Computed values

Experimentally, unstrained W0.5Mo0.5Se2 (alloy, P63/mmc) has a smallest direct gap of 1.56 eV (optical absorption at room temperature). We ran PBE+D3(BJ) on hexagonal ordered W0.5Mo0.5Se2 [P-6m2] (+3% biaxial strain in the (0001) plane) and found that its theoretical smallest direct gap is 1.054 eV.
We ran GW (G₀W₀@PBE) on orthorhombic potassium metaniobate (KNbO3) [Amm2] (+4.5% shear strain between [001] and [010]) and found that its theoretical smallest direct gap is 4.109 eV.
We ran PBE on tetragonal Sr3ScNbO7 [I4mm] (on the lattice of Sr3GaNbO7) and found that its theoretical smallest direct gap is 0.510 eV.
We ran PBEsol on trigonal ordered Ga0.5Al0.5N [P3m1] (-1% biaxial strain in the (0001) plane) and found that its theoretical smallest direct gap is 2.765 eV.
When sinoite (disilicon dinitride oxide) is calculated with HSE06, the theoretical smallest direct gap is 6.393 eV.
When monoclinic ordered Ge1.5Si1.5N4 [C2] (-1% biaxial strain in the (010) plane) is calculated with PBE0@PBE, the theoretical smallest direct gap is 5.411 eV.
We ran revTPSS on rhombohedral In2Ga2PAs3 [R3m] (remark: doubtful: the gap is so narrow that the bands may be crossed or inverted) and found that its theoretical smallest direct gap is 0.106 eV.
In experiments on BN (hexagonal (layered), P63/mmc), the smallest direct gap is 6.42 eV (film, 300 K, photocurrent excitation spectroscopy). We ran rev-vdW-DF2 on hexagonal boron nitride (BN) [P63/mmc] (started as NiAs type) and found that its theoretical smallest direct gap is 5.125 eV.
We ran PBEsol on monoclinic Y2Sc2AlInN6 [P2/m] (-1.5% biaxial strain in the (001) plane) and found that its theoretical smallest direct gap is 0.849 eV.
In the lab, unstrained Al2SiO5 (andalusite, Pnnm) shows a band gap of 9.2 eV (300 K, normal-incidence specular reflectance). When orthorhombic Al2SiO5 [Pnnm] (-1.5% biaxial strain in the (001) plane) is calculated with PBE, the theoretical smallest direct gap is 4.875 eV.
We ran HSEsol on Al4PN3 [P-43m] (remark: doubtful: the step to a band edge, which was taken from another method's bands, may not hold here) and found that its theoretical smallest direct gap is 0.592 eV.
When monoclinic ordered Mg0.6Zn0.4O [C2/m] is calculated with HSE06@PBE, the theoretical smallest direct gap is 4.569 eV.
When CdPtF6 [R-3] is calculated with PBEsol, the theoretical smallest direct gap is 2.233 eV.
When trigonal BaPb2P2 [P-3m1] is calculated with LDA (remark: doubtful: the gap is so narrow that the bands may be crossed or inverted), the theoretical smallest direct gap is 0.036 eV.
When AgLiS [Cmcm] is calculated with PBE+D3(BJ), the theoretical smallest direct gap is 1.864 eV.
We ran PBE on trigonal ordered Sn0.125Si0.875C [P3m1] (-1.5% uniaxial strain along [11-20]) and found that its theoretical smallest direct gap is 2.119 eV.
We ran rVV10 on trigonal TiSnS4 [P3m1] and found that its theoretical smallest direct gap is 0.575 eV.
In experiments on unstrained ScN (rock-salt, Fm-3m), the smallest direct gap is 2.1 eV. We ran B3LYP on ScN [F-43m] (on the lattice of InN) and found that its theoretical smallest direct gap is 4.002 eV.
We ran HSE06@PBE on monoclinic La2YLuO6 [Pm] and found that its theoretical smallest direct gap is 6.055 eV.
When orthorhombic SbTaCl8 [Cmmm] (at 2 GPa) is calculated with GLLB-SC, the theoretical smallest direct gap is 2.017 eV.
When trigonal ScCu2GaO4 [P-3m1] is calculated with GW (G₀W₀@PBE), the theoretical smallest direct gap is 2.572 eV.
When a sheet of MoO3 (+0.75% biaxial strain in its plane) is calculated with PBE, the theoretical smallest direct gap is 2.684 eV.
We ran LDA on monoclinic BiScN2 [C2/m] and found that its theoretical smallest direct gap is 0.863 eV.
In the lab, NaBiS2 (alloy, Fm-3m) shows a band gap of 1.4 eV (nanostructure, optical absorption). When rhombohedral sodium bismuth disulfide (NaBiS2) [R-3m] (-1% biaxial strain in the (0001) plane) is calculated with GLLB-SC, the theoretical smallest direct gap is 3.028 eV.
We ran HSE06@PBE on tetragonal lutetium orthotantalate (LuTaO4) [P-4m2] and found that its theoretical smallest direct gap is 4.965 eV.
When GeSi5N8 [R-3m] (-1% biaxial strain in the (0001) plane) is calculated with HSE06@PBE, the theoretical smallest direct gap is 3.873 eV.
When CsMnBi (P4/nmm) is measured, the ordered moment is 4.33 μB (for Mn, at 8.5 K, by neutron diffraction, on a powder). We ran HSE06 on CsMnBi [P4/nmm] and found that its theoretical smallest direct gap is 1.169 eV and its largest spin moment on one atom is 4.430 μB.
When monoclinic Y2TaNbO8 [C2] (-3% uniaxial strain along [010]) is calculated with PW91, the theoretical smallest direct gap is 3.738 eV.
In experiments on SiC (3C, F-43m), the smallest direct gap is 5.8 eV (X5v-X1c critical point transition, assigned with band calculation, reflectivity). We ran PBE on 2H-carborundum and found that its theoretical smallest direct gap is 3.961 eV.
We ran HSE06@PBE on monoclinic Cd2GeSiN4 [Pc] and found that its theoretical smallest direct gap is 2.642 eV.
We ran HSE06@PBE on TlPbCl2Br [Pmma] (at 1.5 GPa) and found that its theoretical smallest direct gap is 2.507 eV.
When unstrained LaAlO3 (perovskite, R-3c) is measured, the band gap is 5.6 eV. When cubic lanthanum aluminium oxide [Pm-3m] (-2% biaxial strain in the (111) plane) is calculated with GW (G₀W₀@PBE), the theoretical smallest direct gap is 4.884 eV.